Simulation summary

MACE-MPA-0+D3(BJ) (machine-learned potential) predicts that YAl₂Cu₃O₆ (space group C2/m, no. 12) has a volume of 11.6 Å³/atom.
LAK predicts that ordered Sn₀.₂₅Si₀.₇₅C (space group P3m1, no. 156) has a volume of 11.9 Å³/atom.
PET-OMAD-S+D3(BJ) (machine-learned potential) gives ordered GaTe₀.₂₅Se₀.₂₅S₀.₅ (space group P3m1, no. 156) a volume of 22.7 Å³/atom.
PBEsol gives chalcopyrite magnesium silicon arsenide a volume of 23.4 Å³/atom.
rev-vdW-DF2 gives BiCl (space group C2/m) a volume of 31.3 Å³/atom.
In the lab, unstrained NiSi2 (Fm-3m) shows a volume of 13.17 Å³/atom (diffraction). MACE-MPA-0 (machine-learned potential) predicts that nickel disilicide (space group Fm-3m, no. 225) (-0.75% strain applied along the [110] axis) has a volume of 13.4 Å³/atom.
PBE+D3(BJ) predicts that HfPtS4 (space group P2/m) (+3% uniaxial strain along [100]) has a volume of 20.2 Å³/atom.
LAK predicts that HfAlC2 (space group R-3m) (-1% biaxial strain in the (0001) plane) has a volume of 11.2 Å³/atom.